Formula & Space group & Method & Remark & Energy of formation [eV per atom] & measured \\
\hline
monoclinic Ca$_{3}$O$_{9}$Si$_{2}$Zr & P2$_{1}$/c & RPBE & - & -2.96 & - \\
1T-Te$_{2}$Ti & P$\bar{3}$m1 & SCAN & - & -0.75 & formation enthalpy = -50.9 kcal/mol \\
SnF4 & I4/mmm & MACE-MPA-0 (a learned potential that was trained on PBE), at its own relaxed structure and not DFT's & - & -2.34 & formation enthalpy = -1188 kJ/mol (298.15 K) \\
BiMn2O5 & Pbam & optB86b-vdW & - & -1.77 & - \\
AlCV$_{2}$ MAX phase & - & OFR2 & - & -0.59 & formation enthalpy = -188.3 kJ/mol (298 K, from measured equilibrium temperature) \\
cubic HPd & Fm$\bar{3}$m & vdW-DF2 & - & 0.15 & - \\
rock-salt BrRb & Fm$\bar{3}$m & optB88-vdW & - & -1.86 & formation enthalpy = -389.2 kJ/mol (298 K) \\
TiCl4 & P21/c & DFT-LDA & - & -1.74 & - \\
orthorhombic Ag$_{4}$O$_{7}$V$_{2}$ & Pbca & r²SCAN & - & -1.47 & - \\
cubic CaTiO3 & Pm-3m & PET-OMATPES (a learned potential that was trained on r²SCAN), at its own relaxed structure and not DFT's & - & -3.36 & CaTiO3 (Pnma): formation enthalpy = -1661 kJ/mol, or -3.442 eV/atom (298 K, Kubaschewski's thermochemical tables) \\
L21 Ru$_{2}$SiV & - & rev-vdW-DF2 & - & -0.54 & - \\
monoclinic Ga$_{2}$MgS$_{4}$ & C2/c & r²SCAN+D3 & - & -1.10 & - \\
permingeatite (Cu$_{3}$SbSe$_{4}$) & - & r²SCAN-L & - & -0.20 & formation enthalpy = -178.6 kJ/mol (powder, 298 K, EMF) \\
rock-salt YbSe & Fm-3m & GGA-PBEsol & - & -1.99 & formation enthalpy = -443.9 kJ/mol (298 K) \\
Pb2NbO2(SeO3)2Cl & P21 & vdW-DF2 & - & -1.65 & - \\
tetragonal AgZr$_{2}$ & I4/mmm & r²SCAN & - & -0.10 & - \\
triclinic I$_{5}$Nb & P$\bar{1}$ & revTPSS & - & -0.43 & I5Nb (phase not stated): formation enthalpy = -0.464 eV/atom (298 K) \\
cubic EuO & Fm$\bar{3}$m & LAK & - & -2.93 & formation enthalpy = -587.4 kJ/mol (rock-salt, 298 K) \\
rock-salt AgF & - & MACE-MPA-0 (a learned potential that was trained on PBE), at its own relaxed structure and not DFT's & - & -0.95 & formation enthalpy = -202.9 kJ/mol, or -1.051 eV/atom (298 K) \\
Bi2MnTe4 & R-3m & revTPSS & - & -0.21 & - \\
orthorhombic B$_{3}$NO$_{10}$Pb$_{3}$ & Pnma & rev-vdW-DF2 & - & -1.71 & - \\
tetragonal Na$_{2}$OSb$_{2}$Ti$_{2}$ & I4/mmm & r²SCAN+rVV10 & - & -1.26 & - \\
CeCu2Si2 & I4/mmm, no. 139 & PBE0 & - & -0.68 & - \\
AlB2-type B$_{2}$Lu & P6/mmm & HSE & - & -0.68 & - \\
tetragonal CdI$_{6}$Tl$_{4}$ & P4/mnc & DFT-LDA & - & -0.56 & - \\
orthorhombic LaO$_{3}$Rh & - & revTPSS & - & -2.16 & - \\
tetragonal EuGe$_{3}$Ir & I4mm & optB88-vdW & - & -0.61 & - \\
SmBiW2O9 & Pnma & r²SCAN+rVV10 & - & -2.54 & - \\
monoclinic Cl$_{2}$MoO & C2/m & RPBE & it relaxed far from the starting structure & -1.25 & formation enthalpy = -1.37 eV/atom (298 K) \\
YGa & Cmcm & rev-vdW-DF2 & - & -0.69 & formation enthalpy = -140 kJ/mol (powder, high-temperature direct synthesis calorimetry) \\
tetragonal B$_{4}$U & P4/mbm & vdW-DF-cx & - & -0.50 & formation enthalpy = -245.6 kJ/mol, or -0.5091 eV/atom (tetragonal, 298 K) \\
antifluorite K$_{2}$Se & - & B3LYP & - & -1.33 & formation enthalpy = -373 kJ/mol (CaF2 structure (C1), 298 K) \\